{"compound": "Rb2NiH4", "space_group": "I4/mmm", "system": "(100) surface, 8.8 Å film", "method": "HSE", "computed smallest direct gap [eV]": 2.792}
{"compound": "La3AgO6(110) surface", "space_group": "No. 10", "system": "6.4 Å film", "method": "HSEsol", "computed smallest direct gap [eV]": 2.755}
{"compound": "KTlCdSnTe4(010) surface", "space_group": "No. 23", "system": "16.8 Å film", "method": "HISS", "computed smallest direct gap [eV]": 2.233}
{"compound": "RbAuSeS2", "space_group": "No. 15", "method": "sX-LDA", "computed smallest direct gap [eV]": 2.193}
{"compound": "RbSb2Se4", "space_group": "P-1", "system": "(110) surface, 10.6 Å film", "method": "r2SCAN+D3(BJ)-ATM", "computed smallest direct gap [eV]": 1.650}
{"compound": "Zn4S3Te(11-20) surface", "space_group": "No. 160", "system": "5.9 Å film", "method": "HSE", "computed smallest direct gap [eV]": 2.980}
{"compound": "Cd2STe(100) surface", "space_group": "No. 31", "system": "13.1 Å film", "method": "HSEsol", "computed smallest direct gap [eV]": 2.090}
{"compound": "Cd2ZnSe3", "space_group": "P31m", "method": "WC", "computed smallest direct gap [eV]": 0.729, "experiment": "Cd2ZnSe3 (alloy, P63mc): band gap 1.99 eV (295 K, photoluminescence)"}
{"compound": "In3P2As(100) surface", "space_group": "No. 31", "system": "4.2 Å film", "method": "GGA-PBEsol", "computed smallest direct gap [eV]": 1.717}
{"compound": "cesium tribromide(11-20) surface", "space_group": "No. 166", "system": "6.4 Å film", "method": "HISS+SOC", "computed smallest direct gap [eV]": 3.818}
{"compound": "Cu2SiSe3", "space_group": "No. 36", "method": "HISS", "computed smallest direct gap [eV]": 2.323, "hole mass (harmonic mean over directions) [m_e]": 0.636}
{"compound": "InGa2Al2N5(110) surface", "space_group": "No. 107", "system": "8.6 Å film", "method": "r²SCAN", "computed smallest direct gap [eV]": 1.512}
{"compound": "GeSi4", "space_group": "I41/amd", "system": "(001) surface, 13.7 Å film, hydrogen-capped", "method": "HSE", "computed smallest direct gap [eV]": 1.523}
{"compound": "LuYO4(010) surface", "space_group": "No. 8", "system": "5.4 Å film", "method": "HSEsol+SOC", "computed smallest direct gap [eV]": 3.505}
{"compound": "NiNb2S6", "space_group": "No. 12", "system": "ultrathin sheet, 2 layers", "method": "HISS", "remark": "doubtful", "computed smallest direct gap [eV]": 0.870}
{"compound": "InAl3P3Sb", "space_group": "R3m", "system": "(11-20) surface, 10.1 Å film", "method": "HSEsol", "computed smallest direct gap [eV]": 1.470}
{"compound": "AsP", "space_group": "No. 12", "system": "ultrathin sheet, 2 layers", "method": "HSE06+D3(BJ)", "computed smallest direct gap [eV]": 1.569, "experiment": "bulk AsP (alloy, Cmce): band gap 0.23 eV (FTIR absorption)"}
{"compound": "SiBiTe3", "space_group": "No. 148", "method": "sX-LDA", "computed smallest direct gap [eV]": 1.066, "experiment": "band gap 0.25 eV (infrared absorption edge)"}
{"compound": "GeSc2Te4", "space_group": "No. 119", "method": "HSE", "computed smallest direct gap [eV]": 0.852}
{"compound": "SnGe4SSe4(11-20) surface", "space_group": "No. 160", "system": "5.9 Å film", "method": "GW (G₀W₀@r2SCAN)", "computed smallest direct gap [eV]": 1.980}
{"compound": "MgCu2GeSe4(100) surface", "space_group": "No. 121", "system": "5.7 Å film", "method": "r2SCAN+D3(BJ)", "computed smallest direct gap [eV]": 2.078}
{"compound": "Si2CSn(100) surface", "space_group": "No. 42", "system": "5.5 Å film", "method": "HSE", "computed smallest direct gap [eV]": 0.954}
{"compound": "GaAl4As5", "space_group": "No. 119", "method": "r²SCAN", "computed smallest direct gap [eV]": 1.822}
{"compound": "Sn2GeSi", "space_group": "P21/m", "system": "(010) surface, 6.4 Å film, hydrogen-capped", "method": "HSE", "computed smallest direct gap [eV]": 2.040, "surface energy relative to the bulk and H2 molecules [J/m²]": 0.314}